LiHIBr (Cm, monoclinic)
functional: DFT (r2SCAN)
V/N: 27.2 A^3/atom

TiMoC (Cm, monoclinic)
functional: PET-OMAD-S (machine-learned potential)
incompressibility: 232 GPa

TiNi6In (P4/mmm), on the lattice of VNi6In
functional: hybrid DFT (HSE06)
calculated energy band gap: 0.00 eV

Pd3PtPb4 (Pm)
functional: DFT (LDA)
electronic density of states near the Fermi level (within about 0.2 eV): 0.354 states/eV per atom

Ba2CrVSO5 (I4mm, tetragonal)
functional: OFR2
remark: not the ground state
ΔH_f: -2.34 eV/atom

B2PN (I-42d, tetragonal)
functional: DFT (r2SCAN)
V/N: 8.6 A^3/atom

AlB3N4 (P-43m, cubic), uniaxial strain ∥ [111]: -1.5%
functional: CAM-B3LYP
calculated minimum direct band gap: 8.276 eV

CrCu5 (Cmmm, orthorhombic)
functional: hybrid DFT (HSE06)
remark: not the ground state
ΔH_f: 0.07 eV/atom

GeSi11C2 (R3m), -1.6% uniaxial strain along [0001]
functional: hybrid DFT (HSE06)
V/N: 17.2 A^3/atom

6H-carborundum (P63mc, hexagonal), +1.6% (0001) biaxial strain
functional: DD-PBE0
calculated minimum direct band gap: 4.071 eV
lab value: unstrained SiC (cubic, F-43m): smallest direct gap 6.0 eV (300 K)

zinc-blende boron monophosphide, uniaxial strain ∥ [110]: -2%
functional: GFN1-xTB (tight binding)
E_strain: 5.099 meV/atom
applied uniaxial stress (σ > 0 for tension): -6.933 GPa

HfMo2Si2C5 (P3m1, trigonal)
functional: DFT (LDA)
ΔH_f: 0.16 eV/atom

Hg3ZnSe2Te2 (Pmm2)
functional: DFT (PBEsol)
polycrystalline shear modulus in the Voigt-Reuss-Hill approximation: 15.76 GPa
Young's modulus E in the Hill approximation: 42.63 GPa
polycrystalline Poisson's ratio ν (Hill average): 0.352
polycrystalline P-wave velocity: 3.034 km s⁻¹
transverse acoustic velocity v_T in polycrystalline form: 1.448 km s⁻¹
Debye temperature (elastic): 156.3 K

Ti4CN3 (Amm2, orthorhombic)
functional: DFT (PBEsol)
incompressibility: 262 GPa

KYS2 (R-3m, rhombohedral)
functional: DFT (PBEsol)
V/N: 25.0 A^3/atom
lab value: volume 25.54 Å³/atom (293 K, diffraction)

CdLaY (Cmcm, orthorhombic)
functional: hybrid DFT (HSE06)
remark: doubtful: it includes the strain energy of another functional's geometry
ΔH_f: -0.25 eV/atom